Calculated properties

PBE predicts that tetragonal BaTiO3 (space group P4mm) (-1.5% uniaxial strain along [001]) (remark: doubtful) has a reciprocal of the direction-averaged inverse hole effective mass of 1.211 m_0.
MACE-MPA-0 (machine-learned potential) gives MgGeO2 (space group No. 36) (remark: doubtful: it relaxed to a cell whose proportions differ from the given one's by over 8%) a cell volume per atom of 13 Å^3/atom.
r²SCAN+D3(BJ) predicts that Pb2Si3C5 (space group No. 8) (remark: doubtful: it includes the strain energy of another functional's geometry) has a ΔH_f of 0.5 eV/atom.
PET-OMAD-S (machine-learned potential) predicts that Li8SnO6 (space group R-3) has a cell volume per atom of 9 Å^3/atom. In experiments on it, the volume is 8.77 Å³/atom (diffraction).
PBE gives ScTaN2F2 (space group P-4m2) a ΔH_f of -2.1 eV/atom.
PBEsol predicts that ScInGaAlO6 (space group No. 146) ((0001) in-plane biaxial strain of -3%) has an a-axis length of 5.013 Å, a unit-cell parameter c of 14.12 Å, a crystal density of 5.714 g/cm^3, an average distance from each atom to its closest neighbor of 1.940 Å, a minimum first-shell distance around In of 2.057 Å and a longest In–X distance (X = first-shell neighbor) of 2.252 Å.
LDA gives Mg4HfSnO8 (space group P2/m) a calculated bandgap energy of 3.5 eV.
PBE predicts that SnGe (space group No. 51) (uniaxial strain ∥ [100]: +1.6%) has a N(E) within ~0.2 eV of E_F of 0.099 states/eV per atom.
PBE+D3(BJ) gives Ga7CCl12 (space group R-3) (remark: doubtful: it includes the strain energy of another functional's geometry) a ΔH_f of -0.8 eV/atom.
PBE gives Ge2STe (space group No. 6) ((100) in-plane biaxial strain of +0.8%) a longest Te–X distance (X = first-shell neighbor) of 3.171 Å and an ε_⊥ (normal to the (100) plane) of -0.417 %.
rev-vdW-DF2 gives MgNiSn2H6 (space group No. 38) a crystal density of 4.397 g/cm^3, an average distance from each atom to its closest neighbor of 1.637 Å, an a-axis length of 5.424 Å, a cell length b of 3.251 Å, a unit-cell parameter c of 13.98 Å and an average nearest-neighbor distance at the 4-coordinate Ni site of 1.665 Å.
r²SCAN+rVV10 predicts that CdGeO2 (space group No. 129) has a calculated lowest direct bandgap of 1.935 eV.
rev-vdW-DF2 gives SnCSi2Te8 (space group No. 156) a ΔH_f of 0.7 eV/atom.
PBE predicts that BaPbZr2O6 (space group No. 25) ((100) in-plane biaxial strain of -1.5%) has a strain energy E_s of 6.279 meV per atom and a mean in-plane stress σ_∥ (positive = tensile) of -4.304 GPa.
PBEsol predicts that K2MgH4 (space group No. 139) ((001) in-plane biaxial strain of +1.2%) has an ε_s of 8.
PBEsol predicts that HfZrO4 (space group No. 166) (P = 1.5 GPa) has a cell volume per atom of 11 Å^3/atom.